crystal; symmetry; case; method; remark; result; observed
hcp hafnium metal; P6₃/mmc; (10-10) biaxial strain, ε = +1%; r2SCAN meta-GGA; -; "lowest optical phonon at the zone centre (negative if imaginary) 84.66 cm⁻¹; electron-phonon coupling constant λ 0.391; electrons' mean free path at 300 K 5.321 nm"; unstrained Hf (P63/mmc): electron–phonon coupling constant = 0.34 (by McMillan's formula, from Tc and Debye temperature, mu* = 0.13)
zircon-type bismuth vanadium tetraoxide; -; -0.8% strain applied along the [100] axis; DFT (PBEsol); without LO-TO splitting; top optical phonon 865 cm-1; unstrained BiVO4 (I41/amd): highest zone-centre phonon = 858 cm⁻¹ (Raman)
SnCdAg; I4mm; -; WC; doubtful; mean Fermi velocity 10.68 10⁵ m/s; -
Sn₂TiMg₅; C222; -; MACE-MPA-0 (machine-learned potential); -; bulk modulus 52 GPa; -
NaKSe₆At₂; R3; -; PBE0; -; calculated smallest direct gap 2.623 eV; -
Mn₂CaGe₂; Fmmm; -; HSE06 hybrid DFT; -; net moment 1.7 μB/atom; -
Hf2WSb; P4/mmm; -; PET-OMat-S (machine-learned potential); -; "shear modulus (Hill average) 51.89 GPa; Young's modulus (Hill average) 138.4 GPa; elastic constant C11 212.7 GPa; elastic constant C12 119.1 GPa; elastic constant C13 94.72 GPa; elastic constant C33 205.0 GPa"; -
WNbSbP; Imm2; -; LDA (VWN); -; "density of states within about 0.2 eV of the Fermi level 0.445 states/eV per atom; mean Fermi velocity 4.497 10⁵ m/s"; -
CuFeN; P4/nmm; -; DFT (PBEsol); -; "transverse speed of sound in a polycrystal 2.820 km/s; elastic Debye temperature 445.2 K"; -
elemental sulfur (S); P3₂21; -; r2SCAN+D3(BJ); without LO-TO splitting; top optical phonon 507 cm-1; S (Fddd): highest zone-centre phonon = 477 cm⁻¹ (the highest of the modes with A_g symmetry, below 20 K, by vibrational spectroscopy)
HfSi₃O₈; C2/m; -; r2SCAN meta-GGA; -; "density 6.091 g/cm³; mean distance to the nearest neighbour 1.805 Å; lattice constant a 8.558 Å; lattice constant b 5.726 Å; lattice constant c 4.351 Å; β of the conventional cell 92.46 °"; -
AgLi₂PSe₂S₂; Fmm2; -; ωB97X; -; calculated band gap 7.4 eV; -